According to GGA-PBEsol, MgAlSc8Cd2Zn4 (P2/m) has a V/N of 19.5 Å³/atom.
At the HISS level, Ta2Se3 (P2_1/m) (-1.5% biaxial strain in the (001) plane) shows a V/N of 19.5 Å³/atom.
At the GGA-PBEsol level, Al2InGa5As7Sb (Pm) (-0.5% uniaxial strain along [001]) shows a V/N of 24.3 Å³/atom.
According to HISS, FeRh2Te4 (P-1) has a V/N of 22.5 Å³/atom.
At the optB88-vdW level, Pb4MgS2Se3 (R-3m) shows a V/N of 27.9 Å³/atom.
According to r²SCAN+D4, C6H8S4 (P1) (at 4 GPa) has a V/N of 10.6 Å³/atom.
At the MACE-MPA-0+D3(BJ) (machine-learned potential) level, MgZnSnO4 (Cm) shows a V/N of 12.9 Å³/atom.
At the r²SCAN+D3(BJ) level, Ge2SnSSe5 (Cm) shows a V/N of 23.6 Å³/atom.
According to PBEsol+D3(BJ), SrAg2Ga3 (P6/mmm) has a V/N of 18.9 Å³/atom.
According to MACE-MPA-0 (machine-learned potential), Y2Ir6Al3B (P-6m2) has a V/N of 16.6 Å³/atom.
At the SevenNet-l3i5+D3(BJ) (machine-learned potential) level, LiO2F (P4_2/ncm) shows a V/N of 14.1 Å³/atom.
According to SevenNet-l3i5 (machine-learned potential), Pb4GeS2Se3 (R-3m) (-1% biaxial strain in the (11-20) plane) has a V/N of 27.1 Å³/atom.
According to HSE06+D3, N (P21) (at 2 GPa) has a V/N of 16.7 Å³/atom.
According to r2SCAN meta-GGA, In3P2As (I4/mmm) has a V/N of 21.5 Å³/atom.
According to GGA-PBEsol, Co6CuAg (Pmm2) (at 7.5 GPa) has a V/N of 11.0 Å³/atom.
At the EAM (force field) level, MoNi5 (P-62m) shows a V/N of 11.6 Å³/atom.
According to MACE-MPA-0 (machine-learned potential), 2H-ScCuO2 (P6_3/mmc) (+1.5% uniaxial strain along [0001]) has a V/N of 13.1 Å³/atom. Experiment gives unstrained ScCuO2 (P63/mmc) a volume of 12.78 Å³/atom (200 K, diffraction).
According to PET-MAD-S 1.6 (machine-learned potential), V12SnAs3 (Fm-3) has a V/N of 13.5 Å³/atom.
At the MACE-MPA-0 (machine-learned potential) level, RbLiIrCl6 (P312) shows a V/N of 30.4 Å³/atom.
According to GGA-PBEsol, wurtzite-stannite Cu2CdGeS4 (-1.6% uniaxial strain along [001]) has a V/N of 19.3 Å³/atom. In the lab, unstrained Cu2CdGeS4 (Pmn21) shows a volume of 19.85 Å³/atom (diffraction).
At the r2SCAN meta-GGA level, LaLuO3 (P3m1) (+0.8% biaxial strain in the (11-20) plane) shows a V/N of 14.7 Å³/atom.
According to rVV10, Mo2ZrVSe8 (Pmm2) has a V/N of 22.2 Å³/atom.
According to SOGGA, TiRh6Au2 (Immm) has a V/N of 14.2 Å³/atom.
At the r2SCAN meta-GGA level, Sc3Rh4Zn (R-3m) shows a V/N of 15.7 Å³/atom.